Simulation summary

Within DFT-r2SCAN, CrNi$_3$S$_4$ (space group #215) is found to have an elastic constant (C11) of 119 GPa, an elastic constant (C12) of 29.6 GPa and an elastic constant (C44) of 15.1 GPa.
Cs$_2$F$_4$OTe (space group #63) was studied in DFT-r2SCAN, where its mean electron mass equals 2.70 m_e.
ordered Hf$_{0.5}$Zr$_{0.5}$Ag (space group #99) was studied in DFT-r2SCAN, where its states at Fermi level with spin-orbit coupling equals 0.54 per eV per atom.
Cr$_2$RuV (space group #216) was studied in DFT-r2SCAN, where its states at the Fermi level per eV per atom of its element (V 3d) equals 0.47, its states at the Fermi level per eV per atom of its element (Cr 3d) equals 0.79 and its states at the Fermi level per eV per atom of its element (Ru 4d) equals 1.23.
Zr5Ga2Sb2 (space group Cmce) was studied in DFT-r2SCAN, where its interband ε2 (3 eV) equals 12 and its interband ε2 (5 eV) equals 12.
Within r2SCAN+rVV10 shifted to the HSE06 gap, ordered CuIn$_{0.5}$Ga$_{0.5}$Te$_2$ (space group #121) is found to have a refractive index at 589 nm (across c) of 3.66 and a refractive index at 589 nm (along c) of 4.00.
Within DFT-r2SCAN, ordered Ga$_{0.25}$Al$_{0.75}$N (space group #8) is found to have a mean electron mass of 0.29 m_e.
NaGdGeO4 (space group Pnma) was studied in DFT-r2SCAN, where its quadrupole coupling size (Gd) equals 496 MHz, its highest NQR line (Gd) equals 255 MHz, its field gradient Vzz (Ge) equals -6.08 ×10²¹ V/m², its field gradient's asymmetry (Ge) equals 0.98, its quadrupole coupling size (Ge) equals 28.8 MHz and its highest NQR line (Ge) equals 4.41 MHz.
Within r2SCAN+U, AgCuFeF6 (space group C2/c) is found to have a bulk modulus of 48 GPa.
Fe$_2$Ga$_5$Zr$_4$ (space group #10) was studied in DFT-r2SCAN, where its nearest neighbours (Fe–Fe) equals 2.30 Å, its nearest neighbours (Fe–Ga) equals 2.62 Å, its nearest neighbours (Ga–Ga) equals 2.64 Å and its nearest neighbours (Zr–Fe) equals 2.68 Å.
Within r2SCAN+rVV10, C$_{12}$H$_8$MnN$_8$ (space group #4) is found to have a field gradient Vzz (Mn) of -1.83 ×10²¹ V/m², a field gradient's asymmetry (Mn) of 0.60, a quadrupole coupling size (Mn) of 14.6 MHz and a highest NQR line (Mn) of 4.12 MHz.
Li3PuBr8 (space group C2/m) was studied in r2SCAN+rVV10, where its sizes of spin moments (with spin-orbit coupling, Pu) equals 3.75 μB and its net spin moment (with spin-orbit coupling) equals 2.94 μB per formula unit.
Within DFT-r2SCAN, MoNi$_4$Ti$_5$ (space group #123) is found to have a states at the Fermi level per eV per atom of its element (Ti 3d) of 0.99, a states at the Fermi level per eV per atom of its element (Mo 4d) of 0.78 and a states at the Fermi level per eV per atom of its element (Ni 3d) of 0.52.
Within r2SCAN+U, Ca$_2$MnO$_7$P (space group #8) is found to have a volume of 14 Å³/atom.
Cl$_6$NaNpTl (space group #163) was studied in r2SCAN+rVV10, where its net moment equals 0.3 μB/atom.
As$_4$MoTa$_4$ (space group #87) was studied in DFT-r2SCAN, where its unscreened plasma energy of free electrons equals 2.70 eV, its least unscreened plasma energy over polarisations equals 2.58 eV, its lowest plasmon equals 21.78 eV, its sunlight absorbed by an opaque piece equals 47 %, its daylight through a 10 nm film equals 25 % and its width of hyperbolic range equals 0.00 eV.
Within DFT-r2SCAN, Ca$_2$CuSi$_3$ (space group #69) is found to have a resistivity times mean free path along worst axis of 104 ×10⁻¹⁶ Ω m².
Within r2SCAN+rVV10, Cl$_6$O$_2$Os$_2$Tl (space group #12) is found to have a volume of 21 Å³/atom.
Within DFT-HSE06, Br$_5$CuMn (space group #15) is found to have a computed band gap of 0.3 eV.
Al$_2$CPtTi$_3$ (space group #227) was studied in DFT-r2SCAN, where its unscreened plasma energy of free electrons equals 1.84 eV, its lowest plasmon equals 18.49 eV, its plasmonic quality −ε1/ε2 at 633 nm equals 0.02, its sunlight absorbed by an opaque piece equals 47 %, its daylight through a 10 nm film equals 29 % and its mean interband ε2 from 800 to 2500 nm equals 38.
Ac$_2$CuMnO$_6$ (space group #12) was studied in DFT-HSE06, where its sizes of the largest moments within atomic spheres (Mn) equals 2.71 μB and its sizes of the largest moments within atomic spheres (Cu) equals 0.79 μB.
Within DFT-r2SCAN, BP$_2$Ru$_3$Sc$_3$ (space group #189) is found to have a mean Bader charge (Sc) of 1.61 e, a mean Bader charge (Ru) of -0.53 e, a mean Bader charge (B) of -0.49 e and a mean Bader charge (P) of -1.38 e.
Within r2SCAN+rVV10, Br$_3$H$_3$STe (space group #1) is found to have an energy of formation of -0.2 eV/atom.
C$_8$H$_{10}$CuN$_4$O$_6$ (space group #2) was studied in r2SCAN+rVV10 shifted to the HSE06 gap, where its refractive index at 589 nm (nearly perpendicular to the bc plane) equals 1.49, its refractive index at 589 nm (at 7° from c) equals 1.86 and its refractive index at 589 nm (at 9° from b) equals 1.93.
Experimentally, BaMoO4 (I41/a) has a Debye temperature of 295 K (calorimetric, relaxation calorimetry at very low temperatures). BaMoO$_4$ (space group #141) was studied in DFT-r2SCAN, where its bulk over shear modulus equals 4.28, its longitudinal sound speed equals 4.14 km/s, its transverse sound speed equals 1.75 km/s, its mean sound speed equals 1.98 km/s, its Debye temperature equals 220 K and its minimum lattice thermal conductivity equals 0.59 W/(m K).
Cr$_3$O$_{16}$P$_4$ (space group #66) was studied in r2SCAN+U+rVV10, where its energy of formation equals -2.1 eV/atom.
Au$_3$In$_2$Pd$_2$ (space group #12) was studied in DFT-r2SCAN, where its electrons per atom (filled shells, In 5p) equals 2.2 and its band centre from the Fermi level (filled shells, In 5p) equals -4.11 eV.
Ca7Sb3O2 (space group I4/mmm) was studied in DFT-r2SCAN, where its nearest neighbours (Ca–O) equals 2.35 Å and its nearest neighbours (Ca–Sb) equals 3.17 Å.
Within DFT-r2SCAN, RuSiV$_2$ (space group #40) is found to have a bulk modulus of 246 GPa.
N$_2$STi$_3$ (space group #194) was studied in DFT-r2SCAN, where its resistivity times mean free path along worst axis equals 21.5 ×10⁻¹⁶ Ω m².
Within r2SCAN+U, BiFeO$_6$Sb (space group #149) is found to have an interband ε2 (0.5 eV) of 7.6, an interband ε2 (0.75 eV) of 9.1, an interband ε2 (1 eV) of 9.3, an interband ε2 (1.25 eV) of 3.9, an interband ε2 (1.5 eV) of 2.5 and an interband ε2 (2 eV) of 1.4.
Within DFT-r2SCAN, AlCTaTi (space group #186) is found to have a permittivity at 633 nm (ε1) of 3.0 and a permittivity at 633 nm (ε2) of 15.